We ran DFT (PBE) on GaIn$_{2}$NAs$_{2}$ (P3m1, No. 156) and found that its formation energy is 0.06 eV per atom.
When Ga$_{2}$H$_{3}$P$_{3}$O$_{9}$ (P6$_{3}$/m, No. 176) is calculated with DFT (PBE) (remark: doubtful), the hole conductivity effective mass (directional harmonic mean) is 6.165 m0.
We ran RPBE on TaLi$_{2}$PO$_{6}$ (R3, No. 146) and found that its calculated E$_{g}$^dir is 3.573 eV.
When In$_{9}$ScLu$_{2}$ (P$\bar{3}$m1, No. 164) (-1.6% biaxial strain in the (11-20) plane) is calculated with PET-OMAD-S (machine-learned potential), the strain energy per atom is 3.541 meV per atom and the avg. in-plane stress (+ = tension) is -1.619 GPa.
We ran DFT (PBEsol) on ordered Hf$_{0.5}$Zr$_{0.5}$N (P$\bar{6}$m2, No. 187) (-2.4% biaxial strain in the (0001) plane) and found that its average volume per atom is 11.2 A^3/atom.
We ran PBE+D3(BJ) on Ga2SeS (P3m1) (+1% uniaxial strain along [1-100]) and found that its strain energy per atom is 0.571 meV per atom and its σ$_{uniaxial}$ (tensile > 0) is 0.904 GPa.
We ran PET-OMat-S (machine-learned potential) on Cd2CrGe2 (Imm2) and found that its formation energy is 0.37 eV per atom.
When PbAg$_{2}$AsI (P3m1, No. 156) is calculated with PBE+D3, the elastic Debye temperature θ$_{D}$ is 105.7 K.
We ran DFT (PBEsol) on ZnMgSiO$_{4}$ (Imma, No. 74) (+2.4% uniaxial strain along [010], other dimensions held) and found that its strain energy per atom is 4.847 meV per atom and its σ$_{uniaxial}$ (tensile > 0) is 7.054 GPa.
When L10 ZnNi (P4/mmm, No. 123) (+2% biaxial strain in the (001) plane) is calculated with PET-MAD-S 1.6 (machine-learned potential), the average volume per atom is 11.6 A^3/atom. Experimentally, unstrained ZnNi (P4/mmm) has a volume of 12.19 Å³/atom (diffraction).
When AlIrTi (P3m1, No. 156) is calculated with DFT (PBE), the bulk elastic modulus is 162 GPa.
We ran r2SCAN meta-GGA on bcc Fe (Im-3m) and found that its magnetic moment per atom is 2.65 μ_B/atom. In the lab, it shows a saturation moment per atom of 2.22 μB (from saturation magnetisation).
We ran DFT (PBEsol) on Zn4GeSiO8 (I-4) and found that its lattice parameter a is 7.085 Å, its c-axis lattice parameter is 6.541 Å, its density is 4.958 g/cm^3, its average nearest-neighbor distance is 1.778 Å, its distance from germanium to the closest atom in its first coordination shell is 1.762 Å and its maximum first-shell Ge–neighbour separation r$_{max}$ is 1.762 Å.
We ran MACE-MPA-0 (machine-learned potential) on CaPbO3 (Pm-3m) and found that its formation energy is -1.61 eV per atom.
When niobium disulfide (P$\bar{3}$m1, No. 164) is calculated with r²SCAN+rVV10, the DOS near E$_{F}$ (about ±0.2 eV) is 0.594 states/eV per atom and the average electron speed at the Fermi level is 4.543 10⁵ m/s.
When cubic PbTiO3 (Pm-3m) is calculated with DFT (PBE) (remark: doubtful: it includes the strain energy of another functional's geometry), the formation energy is -2.24 eV per atom. In experiments on PbTiO3 (P4mm), the formation enthalpy is -1195 kJ/mol (298 K).